- CdSb-type zinc monoarsenide: DFT-HSE06 calculated electronic band gap 0.91 eV [lab value: band gap = 0.9 eV (diffuse reflectance)]